DFT results

formula	case	theory	remark	result	expt.
InGaZnO4 (amorphous)	O atom (bonded to 3 In and 1 Ga at 1.95 to 2.31 Å), quenched sample no. 1, free of defects	r²SCAN with semicore states	such values missed their lab check; a learned potential made the glass	¹⁷O QCC (C_Q) 2.29 MHz	-
wurtzite AlN doped with Sc (50% of all cation sites), with the dopants restricted to alternating c-planes	fully relaxed Al24Sc24N48 supercell, single-domain	HSE	-	31 component of the piezoelectric stress tensor e -0.57 C/m2; 15 component of the piezoelectric stress tensor e -0.29 C/m2; e31,f piezoelectric coefficient of a substrate-clamped film -1.86 C/m2	-
non-crystalline In–Ga–Zn oxide with [In]:[Ga]:[Zn] = 3:1:2	O atom (bonded to 3 In and 1 Zn at 2.11 to 2.23 Å), quenched sample no. 3, free of defects	r²SCAN	such values missed their lab check; a learned potential made the glass	¹⁷O QCC (C_Q) 2.50 MHz; asymmetry ηQ of the quadrupole coupling tensor 0.80	-
orthorhombic Ni4B3	-	rev-vdW-DF2	-	average volume per atom 8 Å³/atom	volume 8.36 Å³/atom (diffraction)